AlSeCl₇ (No. 1), at 4 GPa
functional: r2SCAN+D3(BJ)
remark: without LO-TO splitting
highest optical phonon frequency at Γ: 559 cm⁻¹

Cs₂Rb₂CdP₂ (No. 166)
functional: SCAN+rVV10
CBM effective mass: 0.30 m₀

Ag₂CdGeSe₂S₂ (No. 1)
functional: MACE-MPA-0 (machine-learned potential)
E_f: -0.34 eV per atom

Sb₄Se₄Br₃Cl (No. 8)
functional: r2SCAN+D3(BJ)-ATM
CBM effective mass: 0.34 m₀

Ir₄Mg₃In₅ (No. 215)
functional: DFT (LDA)
volume: 20.0 A^3/atom

B5N3Sb2 (Imm2)
functional: PET-OMAD-S (machine-learned potential)
E_f: -0.07 eV per atom

TiPdGe (No. 189), -1% uniaxial strain along [11-20]
functional: PET-OMat-S (machine-learned potential)
volume: 15.8 A^3/atom
expt.: unstrained TiPdGe (P-62m): volume 15.52 Å³/atom (293 K, diffraction)

Lu₃Zr (No. 221)
functional: SOGGA
remark: without LO-TO splitting
highest optical phonon frequency at Γ: 135 cm⁻¹

GaAl₂BN₄ (No. 121)
functional: DFT-r2SCAN
volume: 9.4 A^3/atom

Cd2HgZnSe3S (Pmm2), -2.4% biaxial strain in the (001) plane
functional: DFT (LDA)
E_strain: 5.211 meV per atom
direction-averaged in-plane stress σ_ip (positive for tension): -1.391 GPa

CuIn (C2/m)
functional: PBEsol+D3(BJ)
volume: 16.6 A^3/atom

SrHfCoAs2 (I-4m2)
functional: DFT-r2SCAN
net spin moment: 0.21 μB/atom